First-principles data

Si7C [I-42m]; PBEsol (remark: without LO-TO splitting); highest-frequency Γ mode without LO–TO splitting 699 cm⁻¹
FeSi2 [Fm-3m]; HSE06 (remark: without LO-TO splitting); highest-frequency Γ mode without LO–TO splitting 327 cm⁻¹
ZrCu2Ga [P63/mmc]; PBEsol (remark: without LO-TO splitting); highest-frequency Γ mode without LO–TO splitting 231 cm⁻¹
CoNiSn4 [P4/mmm]; HSE06 (remark: without LO-TO splitting); highest-frequency Γ mode without LO–TO splitting 207 cm⁻¹
trigonal Ta2PtAl3 [P3m1]; SevenNet-0 (machine-learned potential) (remark: doubtful: it relaxed to a cell whose proportions differ from the given one's by over 8%; without LO-TO splitting); highest-frequency Γ mode without LO–TO splitting 380 cm⁻¹
tetragonal SrBe2PAs [I4mm]; PBEsol (remark: without LO-TO splitting); highest-frequency Γ mode without LO–TO splitting 550 cm⁻¹
Ca3PdAs4 [Immm]; PBEsol (remark: without LO-TO splitting); highest-frequency Γ mode without LO–TO splitting 254 cm⁻¹
rhombohedral CdHg2Cu2Te5 [R3m]; PBEsol (remark: without LO-TO splitting); highest-frequency Γ mode without LO–TO splitting 173 cm⁻¹
GaAl2As3 [Cmc21]; r2SCAN (remark: without LO-TO splitting); highest-frequency Γ mode without LO–TO splitting 374 cm⁻¹
monoclinic Rb2PdAsP [P2_1/m]; r2SCAN (remark: without LO-TO splitting); highest-frequency Γ mode without LO–TO splitting 406 cm⁻¹
orthorhombic KZrF5 [Immm]; r2SCAN (remark: without LO-TO splitting); highest-frequency Γ mode without LO–TO splitting 598 cm⁻¹
monoclinic Sr2PbS4 [P2_1/m]; HSE06 (remark: without LO-TO splitting); highest-frequency Γ mode without LO–TO splitting 357 cm⁻¹
orthorhombic magnesium orthogermanate [Imma]; r2SCAN (remark: without LO-TO splitting); highest-frequency Γ mode without LO–TO splitting 716 cm⁻¹; vs lab value: Mg2GeO4 (Fd-3m): highest zone-centre phonon 777 cm⁻¹ (powder, Raman)
cubic MoCd4 [Im-3m]; HSE06 (remark: without LO-TO splitting); highest-frequency Γ mode without LO–TO splitting 205 cm⁻¹
rhombohedral CaLaSbTe [R3m]; PET-OMAD-S (machine-learned potential) (remark: without LO-TO splitting); highest-frequency Γ mode without LO–TO splitting 180 cm⁻¹
pyrite-type lead dioxide; WC (remark: without LO-TO splitting); highest-frequency Γ mode without LO–TO splitting 527 cm⁻¹; vs lab value: PbO2 (P42/mnm): highest zone-centre phonon 653 cm⁻¹ (Raman)
MoSi2-type Au2Al [I4/mmm], ε_biax = +1% in the (110) plane; r2SCAN (remark: without LO-TO splitting); highest-frequency Γ mode without LO–TO splitting 209 cm⁻¹
cubic CaAg2In [Fm-3m], P = 1.5 GPa; r2SCAN (remark: without LO-TO splitting); highest-frequency Γ mode without LO–TO splitting 205 cm⁻¹
cubic silver tantalate [Pm-3m]; PBEsol (remark: without LO-TO splitting); highest-frequency Γ mode without LO–TO splitting 554 cm⁻¹
SnGe2STe2 [P3m1], at 4 GPa; PBEsol (remark: without LO-TO splitting); highest-frequency Γ mode without LO–TO splitting 217 cm⁻¹
Cu2TeCl6 [R-3]; PET-MAD-S 1.6+D3(BJ) (machine-learned potential) (remark: without LO-TO splitting); highest-frequency Γ mode without LO–TO splitting 275 cm⁻¹
orthorhombic ordered RhCd0.5Mg1.5 [Cmmm]; PBEsol (remark: without LO-TO splitting); highest-frequency Γ mode without LO–TO splitting 315 cm⁻¹
orthorhombic CN [Pnnm]; r2SCAN (remark: without LO-TO splitting); highest-frequency Γ mode without LO–TO splitting 1348 cm⁻¹; vs lab value: CN (Pbca): highest zone-centre phonon 2340 cm⁻¹ (20 K, Raman spectroscopy)
Pb3SnS4 [C2/m]; r2SCAN (remark: without LO-TO splitting); highest-frequency Γ mode without LO–TO splitting 234 cm⁻¹